Simulation summary

SCAN run on Zr6RuCd2 in P-62m finished: density of states N(E) averaged over approximately E_F ± 0.2 eV = 1.113 states/eV per atom
DFT (r2SCAN) run on hexagonal ScBiIn2O6 in P-6m2, constrained to the YBiIn2O6 lattice finished: theoretical minimum direct band gap = 2.391 eV
DFT (r2SCAN) run on U2N3 in P-3m1 finished: mean atomic volume = 14 A^3/atom; vs expt.: volume = 13.82 Å³/atom (diffraction)
DFT (r2SCAN) run on rhombohedral MnNi6 in R-3m finished: volumetric mass density = 8.749 g/cm³, mean nearest-neighbour distance = 2.470 angstrom, unit-cell parameter a = 2.520 angstrom, c lattice constant = 42.14 angstrom, mean Mn-site bond distance (CN = 12) = 2.515 angstrom
SCAN run on monoclinic Sc5HfN6 in C2/m (remark: doubtful: it includes the strain energy of another functional's geometry) finished: formation energy from the elements = -2.2 eV/atom
DFT-PBEsol run on cubic Re4Fe7RhSi4 in P-43m finished: density of states N(E) averaged over approximately E_F ± 0.4 eV = 0.817 states/eV per atom, spin polarization ratio near the Fermi energy = 44.23 %, largest atomic spin magnetic moment = 1.439 μ_B
DFT (LDA) run on K2TeCl4I2 in I4/mmm finished: formation energy from the elements = -1.3 eV/atom
rVV10 run on monoclinic In3Ga3Se4Te2 in Cm finished: mean atomic volume = 30 A^3/atom